Computed values

DFT (LDA) gives rock-salt CdS a volume per atom of 19.0 Å³/atom. When CdS (F-43m) is measured, the volume is 24.81 Å³/atom (diffraction).
DFT-PBE predicts that the (001) surface of CrF2 (space group P21/c) (11.8 Å film) has a work function φ of 4.54 eV.
SevenNet-0 (machine-learned potential) predicts that a neutral F monovacancy (V_{F}) in cubic CdRbF₃ (space group No. 221) (40-atom supercell, referenced to the pure elements) has a defect formation enthalpy ΔHf of 3.25 eV.
SCAN predicts that a neutral Se antisite on the Mo site (Se_{Mo}) in MoNbSe₂S₂ (space group No. 156) (24-atom supercell, referenced to the pure elements) (remark: doubtful: it includes the strain energy of another functional's geometry) has a defect formation enthalpy ΔHf of 5.43 eV.
mBJ gives Hg at the Al position (Hg_{Al}) in AlB₃N₄ (space group No. 6) (1/4 substitution) a net μ_spin per cell of 1 μ_B and a maximum site-projected spin moment of 0.370 μ_B.
r2SCAN+D3(BJ) gives Cl at the O position (Cl_{O}) (site 1 of 3) in ordered Ba₀.₅Sr₀.₅TaO₃ (space group No. 123) (1/24 substitution) an average DOS within approximately ±0.4 eV of the Fermi level of 0.251 states/eV per atom.
DFT-PBEsol predicts that the (110) TiCrN₂ surface (space group No. 123) (thickness t = 6.2 Å) has a magnetization M of 0.68 μ_B/atom.
DFT-PBEsol gives ordered Hf₂Ge₀.₅Si₀.₅N₄ (space group No. 12) an electron effective mass of 0.35 m_0.
GFN1-xTB (tight binding) gives ordered Al₀.₇₅In₀.₂₅As (space group No. 215) an energy relative to the composition-weighted average of InAs and AlAs in their F-43m forms of -196.3 meV atom⁻¹.
DFT-r2SCAN gives the (001) surface of FeB-type TiSi (space group Pnma) (5.0 Å film) a mean distance to the closest neighbouring atom of 2.459 Å, a slab thickness between the outermost nuclei of 4.306 Å and a smallest interatomic separation of 2.367 Å.
PBE+D3(BJ) predicts that ordered In₀.₇₅Ga₀.₂₅Se₀.₅S₀.₅ (space group No. 156) (at a (0001) biaxial strain of +1.5%) has a unit cell dimension a of 3.942 Å and a lattice parameter c of 16.04 Å.
r2SCAN+rVV10 predicts that a 2D form of SnHfTe₃S (space group No. 6) (layer count 2) (remark: doubtful) has an average DOS within approximately ±0.2 eV of the Fermi level of 0.204 states/eV per atom.
HSE06@PBE gives a 2D form of alpha-GeSe (space group No. 62) (layer count 4) a calculated minimum direct band gap of 1.522 eV. In the lab, GeSe (Pnma) shows a smallest direct gap of 1.52 eV (nanostructure, 4 layers, diffuse reflectance).
DFT-r2SCAN predicts that ordered Sr₀.₅Ca₀.₅Cd (space group No. 225) has a ΔHf of -0.35 eV per atom.
DFT (LDA) gives the (110) ordered Sn₀.₂₅Si₀.₂₅Ge₀.₅ surface (space group No. 122) (slab thickness 8.4 Å, H-passivated) an electron affinity (EA) of 3.20 eV.
DFT-PBEsol gives O substituting for N (next to 6 V) in TaV2N3 (space group P-6m2) (16.7% O) an average DOS within approximately ±0.4 eV of the Fermi level of 0.274 states/eV per atom.
DFT-PBE predicts that the (11-20) surface of Si2CGe (space group P3m1) (6.8 Å film) (remark: doubtful: it includes the strain energy of another functional's geometry) has a surface energy per unit area of 0.25 J m-2.
DFT-PBE gives a neutral W monovacancy (V_{W}) in ordered W₀.₂₅Mo₀.₇₅N (space group No. 164) (32-atom supercell, referenced to the pure elements) a defect formation enthalpy ΔHf of -0.82 eV.
PBE+D3(BJ) predicts that InTe (space group No. 160) has a unit cell dimension a of 4.326 Å, a lattice parameter c of 26.05 Å, a density of 5.720 g/cm³, a mean distance to the closest neighbouring atom of 2.826 Å and a mean interlayer distance of 8.684 Å. Experimentally, InTe (I4/mcm) has a density of 6.29 g/cm³ (298 K).
DFT-PBE predicts that TiGeO4 (space group Cmmm) has a calculated energy gap of 1.20 eV.
DFT-PBEsol predicts that Ni at the Co position (Ni_{Co}) in CoMnBe₂ (space group No. 225) (1/8 substitution) has a substitution energy E_sub of -0.29 eV.
vdW-DF-cx gives N at the C position (N_{C}) in a sheet of Nb₂CS₂ (with 25% nitrogen) an average DOS within approximately ±0.4 eV of the Fermi level of 0.261 states/eV per atom.
DFT-PBEsol predicts that the (11-20) SnHf surface (space group No. 166) (thickness t = 8.0 Å) has a surface energy per unit area of 1.25 J m-2.
DFT-PBE predicts that the (100) β-GaAlO₃ surface (thickness t = 17.7 Å) has an electron affinity (EA) of 3.76 eV.